First-principles data

formula	space group	case	functional	remark	result	measured
Re2S3Te	Pmn21	-	rev-vdW-DF2	-	density 8.433 g/cm³; mean distance to the nearest neighbour 2.444 Å; lattice constant a 3.288 Å; lattice constant b 12.95 Å; lattice constant c 5.516 Å; mean distance from the Re site to its 6 nearest neighbours 2.489 Å	-
barium zirconium niobium oxide (Ba2ZrNbO6)	P4/mmm	-	GGA-PBEsol	-	density 6.550 g/cm³; mean distance to the nearest neighbour 2.218 Å; lattice constant a 4.125 Å; lattice constant c 8.267 Å; mean distance from the Nb site to its 6 nearest neighbours 2.047 Å	-
W2Ti2S3Se5	Pm	-	PBE+D3(BJ)	-	density 6.806 g/cm³; mean distance to the nearest neighbour 2.461 Å; lattice constant a 5.753 Å; lattice constant b 3.276 Å; lattice constant c 12.36 Å; β of the conventional cell 91.03 °	-
Zn2SeTe	P-4m2	-	GGA-PBEsol	-	density 5.596 g/cm³; mean distance to the nearest neighbour 2.505 Å; lattice constant a 4.142 Å; lattice constant c 5.835 Å; mean distance from the Zn site to its 4 nearest neighbours 2.535 Å	-
AgO2	P42/mnm	-	GGA-PBEsol	-	density 5.557 g/cm³; mean distance to the nearest neighbour 1.689 Å; lattice constant a 4.576 Å; lattice constant c 3.993 Å; mean distance from the Ag site to its 6 nearest neighbours 2.252 Å	-
tungsten platinum sulfide (WPtS4)	P-6m2	-	r²SCAN+D3(BJ)	-	density 7.521 g/cm³; mean distance to the nearest neighbour 2.419 Å; lattice constant a 3.261 Å; lattice constant c 12.16 Å; mean distance from the Pt site to its 6 nearest neighbours 2.410 Å	-
beta-Si3N4	P63/m	-	GGA-PBE	-	density 3.104 g/cm³; mean distance to the nearest neighbour 1.750 Å; lattice constant a 7.686 Å; lattice constant c 2.934 Å; shortest distance from Si to another atom 1.748 Å	density 3.2 g/cm³ (ceramic, hot-pressed, >95% Si3N4), a = 7.607, c = 2.91 Å (β, ceramic, sintered with BeO addition, X-ray diffraction)
rock salt InP	Fm-3m	-	GGA-PBE	-	density 5.703 g/cm³; mean distance to the nearest neighbour 2.769 Å; lattice constant a 5.537 Å; shortest distance from In to another atom 2.769 Å	InP (F-43m): density 4.78 g/cm³ (single crystal, 298 K)
SbBN2	Pmmn	-	GGA-PBE	-	density 5.481 g/cm³; mean distance to the nearest neighbour 1.640 Å; lattice constant a 2.729 Å; lattice constant b 4.689 Å; lattice constant c 7.603 Å; mean distance from the Sb site to its 3 nearest neighbours 2.284 Å	-
TiSi3O8	C2/m	-	r²SCAN	-	density 4.269 g/cm³; mean distance to the nearest neighbour 1.786 Å; lattice constant a 8.535 Å; lattice constant b 5.524 Å; lattice constant c 4.293 Å; β of the conventional cell 90.89 °	-
indium gallium antimonide (InGa3Sb4)	P3m1	-	r²SCAN	-	density 5.522 g/cm³; mean distance to the nearest neighbour 2.691 Å; lattice constant a 4.399 Å; lattice constant c 29.11 Å; mean distance from the Sb site to its 4 nearest neighbours 2.707 Å	-
Pb2InPO6	P4/mmm	-	LDA	-	density 9.036 g/cm³; mean distance to the nearest neighbour 2.010 Å; lattice constant a 3.993 Å; lattice constant c 7.562 Å; mean distance from the P site to its 6 nearest neighbours 1.848 Å	-
V-Cu-Al compound V2CuAl	P3m1	-	GGA-PBE	-	density 5.856 g/cm³; mean distance to the nearest neighbour 2.638 Å; lattice constant a 2.671 Å; lattice constant c 8.831 Å; mean distance from the V site to its 12 nearest neighbours 2.703 Å	-
indium copper oxide (In3Cu5O4)	Pm	P = 3 GPa	GGA-PBE	-	density 6.498 g/cm³; mean distance to the nearest neighbour 1.965 Å; shortest distance from Cu to its first shell of neighbours 1.830 Å; longest distance from Cu to its first shell of neighbours 1.952 Å; change in volume -11.80 %	-
antifluorite Cu2Te	-	-	GGA-PBE	-	density 7.178 g/cm³; mean distance to the nearest neighbour 2.675 Å; lattice constant a 6.177 Å; mean distance from the Te site to its 8 nearest neighbours 2.675 Å	a = 6.1 Å (fcc cubic); Cu2Te (phase not stated): density 7.27 g/cm³
Sn2N2S	P63/mmc	-	GGA-PBE	-	density 6.436 g/cm³; lattice constant a 3.591 Å; lattice constant c 13.75 Å	-
tantalum germanide (TaGe)	R-3m	-	rev-vdW-DF2	-	density 10.80 g/cm³; mean distance to the nearest neighbour 2.708 Å; lattice constant a 2.853 Å; lattice constant c 33.18 Å; mean distance from the Ta site to its first shell of neighbours 2.708 Å	-
H4CuO2Cl2	C2/m	-	r²SCAN	not the ground state	density 2.567 g/cm³; mean distance to the nearest neighbour 1.349 Å	H4CuO2Cl2 (eriochalcite, Pmna): density 2.47 g/cm³ (artificial crystals)
CsGeI3	R3m	-	GGA-PBEsol	-	density 4.875 g/cm³; mean distance to the nearest neighbour 3.091 Å; lattice constant a 8.248 Å; lattice constant c 10.17 Å; mean distance from the I site to its 2 nearest neighbours 2.926 Å	a = 8.358, c = 10.61 Å (293 K, diffraction)
NiZnInSn	P3m1	-	GGA-PBE	-	density 7.536 g/cm³; mean distance to the nearest neighbour 2.593 Å; lattice constant a 4.242 Å; lattice constant c 5.057 Å; mean distance from the Sn site to its 9 nearest neighbours 2.917 Å	-
Ag-Sn compound Ag3Sn	Pm-3m	-	GGA-PBE	-	density 9.464 g/cm³; mean distance to the nearest neighbour 3.016 Å; lattice constant a 4.265 Å; mean distance from the Ag site to its 12 nearest neighbours 3.016 Å	Ag3Sn (Cu3Ti type (oP8), Pmmn): density 9.93 g/cm³
potassium aluminum zirconium oxide (KAlZr2O6)	P4/mmm	-	GGA-PBEsol	-	density 4.277 g/cm³; mean distance to the nearest neighbour 2.167 Å; lattice constant a 4.061 Å; lattice constant c 8.111 Å; mean distance from the Al site to its 12 nearest neighbours 2.671 Å	-
ScSbSeTe2	R3m	-	PBE+D3(BJ)	-	density 5.997 g/cm³; mean distance to the nearest neighbour 2.861 Å; lattice constant a 4.056 Å; lattice constant c 29.21 Å; mean distance from the Sc site to its 6 nearest neighbours 2.829 Å	-
Ir2NiCoAl4	Cmmm	-	GGA-PBEsol	-	density 10.15 g/cm³; mean distance to the nearest neighbour 2.502 Å; lattice constant a 5.888 Å; lattice constant b 11.53 Å; lattice constant c 2.940 Å; mean distance from the Co site to its 8 nearest neighbours 2.473 Å	-
tin nitride (Sn3N4)	I-43d	-	GGA-PBEsol	-	density 6.687 g/cm³; mean distance to the nearest neighbour 2.058 Å; lattice constant a 7.425 Å; mean distance from the Sn site to its 4 nearest neighbours 2.058 Å	Sn3N4 (γ, spinel, Fd-3m): density 7.42 g/cm³
Hf2CrCN2	I4/mmm	-	GGA-PBEsol	not the ground state	density 11.52 g/cm³; mean distance to the nearest neighbour 2.159 Å; lattice constant a 3.103 Å; lattice constant c 13.44 Å; mean distance from the Cr site to its 6 nearest neighbours 2.201 Å	-
Ag2In2SeTe3	Pm	Pm-type order, 50% pairs of dissimilar atoms	GGA-PBEsol	-	density 5.957 g/cm³; mean distance to the nearest neighbour 2.684 Å; lattice constant a 7.653 Å; lattice constant b 9.010 Å; lattice constant c 7.786 Å; β of the conventional cell 109.6 °	-
SiS2	P42/nmc	-	PBE+D3(BJ)	-	density 2.489 g/cm³; mean distance to the nearest neighbour 2.154 Å; lattice constant a 3.352 Å; lattice constant c 10.95 Å; mean distance from the Si site to its 4 nearest neighbours 2.154 Å	SiS2 (orthorhombic, Ibam): density 2.02 g/cm³
Rb-Ag-Bi compound Rb3Ag3Bi2	P-6m2	-	r²SCAN	-	density 5.774 g/cm³; mean distance to the nearest neighbour 3.172 Å; lattice constant a 5.617 Å; lattice constant c 10.51 Å; mean distance from the Rb site to its first shell of neighbours 3.627 Å	-
CSi5	C2/m	-	LDA	-	density 2.601 g/cm³; mean distance to the nearest neighbour 2.063 Å; lattice constant a 18.67 Å; lattice constant b 3.533 Å; lattice constant c 5.904 Å; β of the conventional cell 91.09 °	-
SnGePb4	P3m1	-	r²SCAN	-	density 7.521 g/cm³; mean distance to the nearest neighbour 2.848 Å; lattice constant a 4.714 Å; lattice constant c 11.71 Å; mean distance from the Pb site to its 4 nearest neighbours 2.921 Å	-
EuGe2-type CaSi2	P-3m1	-	GGA-PBEsol	-	density 2.557 g/cm³; mean distance to the nearest neighbour 2.588 Å; lattice constant a 3.878 Å; lattice constant c 4.800 Å; shortest distance from Ca to another atom 2.996 Å	a = 3.85, c = 5.2 Å (diffraction); CaSi2 (C12, R-3m): density 2.5 g/cm³